Simulation summary

We ran PBE on Al2 In1 O8 Sc1 Zn2 (space group Pm) and found that its formation energy is -2.4 eV/atom. We ran PET-MAD-S 1.6 (machine-learned potential) on zinc-blende GaP (space group F-43m) and found that its formation energy is -0.5 eV/atom. When it is measured, the formation enthalpy is -24.4 kcal/mol (sphalerite, 298 K, dissociation pressure). When cubic perovskite CsPbI<sub>3</sub> is calculated with r²SCAN, the formation energy is -1.3 eV/atom. Measurements on CsPbI3 (Pnma) find a formation enthalpy of -538.9 kJ/mol (solution calorimetry in DMSO). We ran PBE+D3(BJ) on α-TiCl<sub>3</sub> (space group R-3) and found that its formation energy is -1.7 eV/atom. Measurements on TiCl3 (R-3) find a formation enthalpy of -721.3 kJ/mol (α, 298 K). When Ba1 Sn1 (space group Cmcm) is calculated with PBE, the formation energy is -0.7 eV/atom. When TiSnSe4 (space group Pmn21) is calculated with MACE-MPA-0 (machine-learned potential) (remark: doubtful: it includes the strain energy of another functional's geometry), the formation energy is -0.7 eV/atom. We ran r2SCAN+D3(BJ) on a 2D sheet of Cl1 O1 V1 (space group Pmmn) (1 layer) and found that its formation energy is -2.2 eV/atom. We ran PBE on Cd1 Mg1 O4 Zn2 (space group Pm) and found that its formation energy is -1.6 eV/atom. We ran PBE+D3(BJ) on Hf1 S2 Te2 Zr1 (space group Pm) and found that its formation energy is -1.2 eV/atom. We ran PET-MAD-S 1.6+D3(BJ) (machine-learned potential) on Cs4 F1 H1 I2 (space group Cmmm) and found that its formation energy is -1.7 eV/atom. We ran LDA on a sheet of PbSnBr4 (space group C2/m) (1 layer) (remark: doubtful: it includes the strain energy of another functional's geometry) and found that its formation energy is -1.0 eV/atom. When Fe1 Si1 (space group P6<sub>3</sub>/mmc) is calculated with PBEsol (remark: doubtful: it includes the strain energy of another functional's geometry), the formation energy is -0.4 eV/atom. In experiments on Fe1 Si1 (P213), the formation enthalpy is -80.3 kJ/mol, or -0.416 eV/atom (298 K).